* α-PbO2-type germanium dioxide, B_Ge center, 1/8 substitution: GW (G₀W₀@r2SCAN) calculated largest Eg near the Fermi energy 2.159 eV, calculated gap between the highest occupied and lowest unoccupied levels 1.992 eV [observed: undoped GeO2 (rutile, P42/mnm): band gap 4.68 eV (10 K, optical absorption)]
* Sc₅CN₄ (001) surface [I4/m], 9.0 Å thick film: rev-vdW-DF2 (remark: doubtful: it includes the strain energy of another functional's geometry) surface energy 1.54 J/m²
* Ag₄Al₃, slab cut parallel to the (100) plane, ≈11-Å-thick layer, film plane {211} in the underlying cubic frame, outermost Ag exchanged for Hg: N12 workfunction 4.20 eV
* PaCl4 [I41/amd], (001) surface, 13.1 Å film: mTASK largest local spin magnetic moment μ_spin 1.127 Bohr magnetons
* Ca₂MgTe₃ [Immm]: DFT-PBEsol harmonic mean of the directional hole effective masses 0.327 m0, median energy of optical transitions 4.505 eV
* La₄SnPb₃O₄ [I4mm]: HISS energy of mixing ΔE_mix (reference states: LaSnO and LaPbO, both in space group P4/nmm) 1.460 meV atom⁻¹
* In3GaAs4 [R3m], neutral F interstitial, 48-atom cell, from the pure elements: r2SCAN+SOC (remark: doubtful: it includes the strain energy of another functional's geometry) E_f -2.37 eV
* Cr₃W₃Pt₂ [R32]: DFT-PBEsol net spin moment 0.28 μB/atom
* MgGeN₂ (magnesium germanium nitride) [I4̄2d]: rev-vdW-DF2 electron effective mass m* 0.24 m0
* HfZr₃Pt₄Al₂Bi₂ [C2]: PET-MAD-S 1.6 (machine-learned potential) transverse elastic wave velocity in the polycrystal 2.069 km/s, Debye temperature from elastic constants 249.0 K
* Ti₅CuAl₄ [P4/mmm]: EAM (force field) (remark: without LO-TO splitting) top zone-centre optical mode 288 cm⁻¹
* In₅Ga₃NAs₇ [R3]: DFT-PBEsol energy of mixing ΔE_mix (reference states: Ga₈NAs₇ and In₈NAs₇, both in space group R3) 40.82 meV atom⁻¹